Task: estimate the GGA-PBEsol result for CaCu2Ge2 (I4/mmm, #139).
Answer: density 6.122 g/cm³, mean distance to the nearest neighbour 2.565 Å, lattice constant a 4.098 Å, lattice constant c 10.09 Å and mean distance from the Ge site to its 5 nearest neighbours 2.430 Å
Experiment gives CaCu2Ge2 (I4/mmm) a = 4.14, c = 10.23 Å.

Task: estimate the GGA-PBEsol result for Sn2ScTaO6 (P4/mmm, #123).
Answer: density 7.064 g/cm³, mean distance to the nearest neighbour 2.129 Å, lattice constant a 4.022 Å, lattice constant c 8.127 Å and mean distance from the Sn site to its 12 nearest neighbours 2.865 Å

Task: estimate the DFT-LDA result for LuScAlN3 (Imm2, #44).
Answer: density 7.424 g/cm³, mean distance to the nearest neighbour 2.130 Å, lattice constant a 3.093 Å, lattice constant b 4.509 Å, lattice constant c 9.266 Å and mean distance from the Lu site to its 6 nearest neighbours 2.261 Å

Task: estimate the GGA-PBEsol result for Al4PAs2Sb (Pmm2).
Answer: density 3.589 g/cm³, mean distance to the nearest neighbour 2.466 Å, lattice constant a 4.068 Å, lattice constant b 4.069 Å, lattice constant c 11.47 Å and mean distance from the Al site to its 4 nearest neighbours 2.491 Å

Task: estimate the GGA-PBE result for rock-salt VN (Fm-3m).
Answer: density 6.166 g/cm³, mean distance to the nearest neighbour 2.060 Å, lattice constant a 4.120 Å and mean distance from the V site to its 6 nearest neighbours 2.060 Å
When VN (Fm-3m) is measured, the density is 6.04 g/cm³ (rocksalt, X-ray density) and a = 4.129 Å (fcc).

Task: estimate the r2SCAN meta-GGA result for ZrNbIr2 (Amm2, #38).
Answer: density 13.61 g/cm³, mean distance to the nearest neighbour 2.688 Å, lattice constant a 4.388 Å, lattice constant b 3.093 Å, lattice constant c 10.22 Å and mean distance from the Ir site to its 9 nearest neighbours 2.797 Å

Q: What does GGA-PBE give for La2ZnO4 (Cmce, #64)?
A: The density is 6.694 g/cm³, the mean distance to the nearest neighbour is 2.181 Å, the lattice constant a is 5.563 Å, the lattice constant b is 12.58 Å, the lattice constant c is 5.773 Å and the mean distance from the Zn site to its 4 nearest neighbours is 2.021 Å.

Task: estimate the DFT-LDA result for SbNbO4 (Cmmm, #65).
Answer: density 5.940 g/cm³, mean distance to the nearest neighbour 2.014 Å, lattice constant a 6.966 Å, lattice constant b 7.068 Å, lattice constant c 3.164 Å and mean distance from the O site to its 3 nearest neighbours 2.114 Å
Experimentally, SbNbO4 (stibiocolumbite, Pna21) has a density of 5.68 g/cm³.

Q: What does GGA-PBE give for OsCu3 (P4/mmm, #123)?
A: The density is 12.49 g/cm³, the mean distance to the nearest neighbour is 2.582 Å, the lattice constant a is 2.588 Å, the lattice constant c is 7.559 Å and the mean distance from the Os site to its 12 nearest neighbours is 2.650 Å.

Task: estimate the rev-vdW-DF2 result for MoBiF (P-6m2, #187).
Answer: density 9.192 g/cm³, mean distance to the nearest neighbour 2.590 Å, lattice constant a 3.221 Å, lattice constant c 13.03 Å and mean distance from the Bi site to its 12 nearest neighbours 3.214 Å

Task: estimate the GGA-PBE result for AuSbS2 (C2/m, #12).
Answer: density 7.224 g/cm³, mean distance to the nearest neighbour 2.630 Å, lattice constant a 7.016 Å, lattice constant b 3.862 Å, lattice constant c 7.347 Å and β of the conventional cell 117.8 °

Q: What does r2SCAN meta-GGA give for BeCdHgSe3 (P3m1, #156)?
A: The density is 6.202 g/cm³, the mean distance to the nearest neighbour is 2.438 Å, the lattice constant a is 4.087 Å, the lattice constant c is 10.34 Å and the mean distance from the Be site to its 4 nearest neighbours is 2.377 Å.

Task: estimate the GGA-PBE result for NaCl-type SnSe (+1.2% biaxial strain in the (110) plane).
Answer: density 5.817 g/cm³, mean distance to the nearest neighbour 3.034 Å, shortest distance from Sn to its first shell of neighbours 3.034 Å, longest distance from Sn to its first shell of neighbours 3.065 Å and strain normal to the (110) plane -0.841 %
Experiment gives unstrained SnSe (Pnma) a density of 6.18 g/cm³ (theoretical (fully dense) density).

Q: What does GGA-PBEsol give for AlNbO4 (P-4m2, #115)?
A: The density is 5.243 g/cm³, the mean distance to the nearest neighbour is 1.900 Å, the lattice constant a is 3.375 Å, the lattice constant c is 5.113 Å and the mean distance from the Al site to its 4 nearest neighbours is 1.900 Å.

Q: What does GGA-PBEsol give for antifluorite Li2Te (Fm-3m, #225) (-1.5% uniaxial strain along [001])?
A: The density is 3.531 g/cm³, the mean distance to the nearest neighbour is 2.785 Å, the shortest distance from Li to its first shell of neighbours is 2.785 Å, the longest distance from Li to its first shell of neighbours is 2.785 Å and the mean transverse strain is 0.397 %.
Measurements on unstrained Li2Te (fluorite, Fm-3m) find a density of 3.39 g/cm³ (X-ray).

Task: estimate the GGA-PBE result for Cs2BiPO4 (C2, #5).
Answer: density 4.947 g/cm³, mean distance to the nearest neighbour 2.154 Å, lattice constant a 8.059 Å, lattice constant c 5.619 Å, β of the conventional cell 121.0 ° and mean distance from the P site to its 4 nearest neighbours 1.863 Å

Q: What does GGA-PBE give for Al2PAs (R3m)?
A: The density is 2.996 g/cm³, the mean distance to the nearest neighbour is 2.415 Å, the lattice constant a is 3.971 Å, the lattice constant c is 38.92 Å and the mean distance from the Al site to its 4 nearest neighbours is 2.433 Å.

Q: What does r2SCAN meta-GGA give for ordered ZnSi0.5Ge0.5As2 (Pc, #7)?
A: The density is 5.005 g/cm³, the mean distance to the nearest neighbour is 2.389 Å, the lattice constant a is 6.517 Å, the lattice constant b is 6.807 Å, the lattice constant c is 10.27 Å and the β of the conventional cell is 129.3 °.

Q: What does GGA-PBEsol give for zincblende CdS (F-43m, #216) (-1% biaxial strain in the (110) plane)?
A: The density is 4.883 g/cm³, the mean distance to the nearest neighbour is 2.516 Å, the shortest distance from Cd to its first shell of neighbours is 2.516 Å, the longest distance from Cd to its first shell of neighbours is 2.520 Å and the strain normal to the (110) plane is 1.048 %.
In the lab, unstrained CdS (zincblende, F-43m) shows a density of 4.87 g/cm³ (300 K).

Task: estimate the GGA-PBEsol result for Co (Cmcm, #63).
Answer: density 8.901 g/cm³, mean distance to the nearest neighbour 2.369 Å, lattice constant a 2.425 Å, lattice constant b 7.491 Å, lattice constant c 2.421 Å and shortest distance from Co to another atom 2.369 Å
Experiment gives Co (P63/mmc) a density of 8.71 g/cm³ (printed as specific gravity).

Task: estimate the DFT-LDA result for ordered Ir3Li3ZnSn0.5Ge0.5 (Fmm2, #42).
Answer: density 11.81 g/cm³, mean distance to the nearest neighbour 2.545 Å, lattice constant a 8.464 Å, lattice constant b 10.81 Å, lattice constant c 9.317 Å and mean distance from the Ir site to its 12 nearest neighbours 2.658 Å

Q: What does GGA-PBEsol give for Ti3Zn (Pm-3m, #221)?
A: The density is 5.587 g/cm³, the mean distance to the nearest neighbour is 2.800 Å, the lattice constant a is 3.960 Å and the mean distance from the Zn site to its 12 nearest neighbours is 2.800 Å.

Q: What does r2SCAN+D3(BJ) give for ZnSn5O6 (Pm, #6) (at 2.5 GPa)?
A: The density is 6.886 g/cm³, the mean distance to the nearest neighbour is 2.082 Å and the mean distance from the Zn site to its 3 nearest neighbours is 1.986 Å.

Q: What does GGA-PBE give for AlSb (F-43m)?
A: The density is 4.102 g/cm³, the mean distance to the nearest neighbour is 2.694 Å, the lattice constant a is 6.222 Å and the mean distance from the Al site to its 4 nearest neighbours is 2.694 Å.
Measurements on it find a density of 4.26 g/cm³ (300 K) and a = 6.13 Å (zincblende, 293 K).

Q: What does GGA-PBE give for ordered Sr0.5Ba0.5TiO3 (Fm-3m, #225)?
A: The density is 5.455 g/cm³, the mean distance to the nearest neighbour is 2.159 Å, the lattice constant a is 7.976 Å and the mean distance from the Ba site to its 12 nearest neighbours is 2.820 Å.

Q: What does DFT-LDA give for InAl2BSb4 (R3m, #160)?
A: The density is 5.142 g/cm³, the mean distance to the nearest neighbour is 2.518 Å, the lattice constant a is 4.217 Å, the lattice constant c is 41.93 Å and the mean distance from the Sb site to its first shell of neighbours is 2.577 Å.

Task: estimate the GGA-PBEsol result for KYHf2O6 (Amm2, #38).
Answer: density 7.115 g/cm³, mean distance to the nearest neighbour 2.126 Å, lattice constant a 8.174 Å, lattice constant b 5.688 Å, lattice constant c 5.833 Å and mean distance from the O site to its first shell of neighbours 2.142 Å

Q: What does GGA-PBEsol give for rocksalt LuTe?
A: The density is 9.530 g/cm³, the mean distance to the nearest neighbour is 2.976 Å, the lattice constant a is 5.952 Å and the mean distance from the Te site to its 6 nearest neighbours is 2.976 Å.
In experiments on it, a = 5.961 Å (diffraction).

Q: What does r2SCAN meta-GGA give for Pb3Hg3S2Se4 (P4mm, #99)?
A: The density is 8.571 g/cm³, the mean distance to the nearest neighbour is 2.803 Å, the lattice constant a is 4.223 Å, the lattice constant c is 17.42 Å and the mean distance from the Hg site to its 6 nearest neighbours is 2.925 Å.

Q: What does GGA-PBEsol give for FeNbO4 (Cmcm, #63)?
A: The density is 4.604 g/cm³, the mean distance to the nearest neighbour is 1.859 Å, the lattice constant a is 5.790 Å, the lattice constant b is 8.639 Å, the lattice constant c is 6.136 Å and the mean distance from the Nb site to its 4 nearest neighbours is 1.854 Å.

Q: What does GGA-PBE give for Li5InP (P4/mmm, #123)?
A: The density is 2.413 g/cm³, the mean distance to the nearest neighbour is 2.621 Å, the lattice constant a is 4.236 Å, the lattice constant c is 6.921 Å and the mean distance from the Li site to its first shell of neighbours is 2.806 Å.

Q: What does GGA-PBEsol give for Mg2CrWO8 (Amm2, #38)?
A: The density is 4.505 g/cm³, the mean distance to the nearest neighbour is 1.764 Å, the lattice constant a is 6.353 Å, the lattice constant b is 5.650 Å, the lattice constant c is 8.471 Å and the mean distance from the W site to its 4 nearest neighbours is 1.787 Å.